{"formula": "RbNaZnF₆", "sg": "P312, No. 149", "xc": "r2SCAN+SOC", "volume [Å³ per atom]": 17}
{"formula": "CaGa₂Se₄", "sg": "I422, No. 97", "expt.": "CaGa2Se4 (Fddd): volume 25.00 Å³/atom (diffraction)", "xc": "optB88-vdW", "volume [Å³ per atom]": 26}
{"formula": "Cd4Zn3S6Se", "sg": "R3m", "case": "at 4 GPa", "xc": "HSE", "volume [Å³ per atom]": 22}
{"formula": "body-centered cubic SF₆", "case": "at 2 GPa", "expt.": "SF6 (C2/m) at ambient pressure: volume 12.64 Å³/atom (diffraction)", "xc": "MACE-MPA-0+D3(BJ) (machine-learned potential)", "volume [Å³ per atom]": 13}
{"formula": "Au", "case": "+3% axial strain in the [001] direction", "expt.": "unstrained Au (Fm-3m): volume 16.88 Å³/atom (293 K, diffraction)", "xc": "HSE", "volume [Å³ per atom]": 18}
{"formula": "CsRb2P", "sg": "Fm-3m", "xc": "PET-OMat-S (machine-learned potential)", "volume [Å³ per atom]": 39}
{"formula": "Al2B3N5", "sg": "Imm2", "xc": "GGA-PBEsol", "volume [Å³ per atom]": 8}
{"formula": "quaternary Heusler CrFeCoGa", "sg": "F-43m, No. 216", "xc": "LDA", "volume [Å³ per atom]": 11}
{"formula": "BaCuSn₂", "sg": "R-3m, No. 166", "xc": "LDA", "volume [Å³ per atom]": 26}
{"formula": "Ba₄Ge₃O₁₀", "sg": "I4/mmm, No. 139", "case": "+0.75% axial strain in the [110] direction", "xc": "GGA-PBEsol", "volume [Å³ per atom]": 13}
{"formula": "CaZrN₂", "sg": "R-3m, No. 166", "xc": "r²SCAN", "volume [Å³ per atom]": 13}
{"formula": "SrAg₂Al₃", "sg": "P6/mmm, No. 191", "xc": "PET-OMAD-S (machine-learned potential)", "volume [Å³ per atom]": 20}